[r2SCAN] CoLaGe (P4/nmm): volume = 21.2 Å³/atom; vs experiment: volume 20.60 Å³/atom (diffraction)
[HSE06] chalcopyrite magnesium germanium arsenide, temperature: 600: BTE-predicted c-direction phonon thermal conductivity κ_ph at 600 K in HSE06 = 7.69 W/m-K
[HSE06] Tl6ZnCl8 (Fm-3m): volume = 34.8 Å³/atom
[derived from AMSET without the carriers' screening of phonons (r²SCAN's bands fitted to HSE06's, with spin-orbit coupling), and from the phonons' Boltzmann equation (r²SCAN+rVV10)] 1T-germanium disulfide: maximum n-type thermoelectric figure of merit at 900 K (κ_L scaled from 300 K) = 0.627
[r²SCAN+rVV10] ScInS3 (I41/amd) (remark: without LO-TO splitting): highest phonon wavenumber at q = 0 (without LO–TO splitting) = 383 cm⁻¹
[HSE06] TiBa₃S₅ (I4/mcm): computed smallest direct gap = 2.25 eV
[HSE06+D3] CsCrO3F (Cc): volume = 19.2 Å³/atom
[r2SCAN] ZrScN₂ (P4/mmm): shear modulus G = 180 GPa, tensile modulus = 432 GPa
[r2SCAN] Ir₃GdB₂ (P6/mmm): bulk modulus K = 263 GPa
[r2SCAN] CuMg₂Sc (I4/mmm): shear modulus G = 32 GPa, tensile modulus = 80 GPa
[Boltzmann equation in r²SCAN] Sr₃RhC₃N₃ (P6₃/m): wave-like tunneling fraction of the lattice thermal conductivity at 300 K from the Boltzmann transport equation with r2SCAN = 13.83 %, ratio of maximum to minimum directional lattice thermal conductivity at 300 K from the Boltzmann transport equation with the r2SCAN functional = 1.70, 300 K lattice thermal conductivity (LTC) in the lowest-κ direction from r2SCAN Boltzmann transport calculations = 1.46 W/m-K, mean ratio of phonon line width to phonon frequency at 300 K (DFT-BTE, r2SCAN) = 4.75 %, mean κ_lat at T = 300 K obtained by solving the phonon Boltzmann equation with r2SCAN force constants = 1.81 W/m-K
[r²SCAN+rVV10] AgZnInTe3 (Cm), (010) surface: surface energy σ = 0.39 J m-2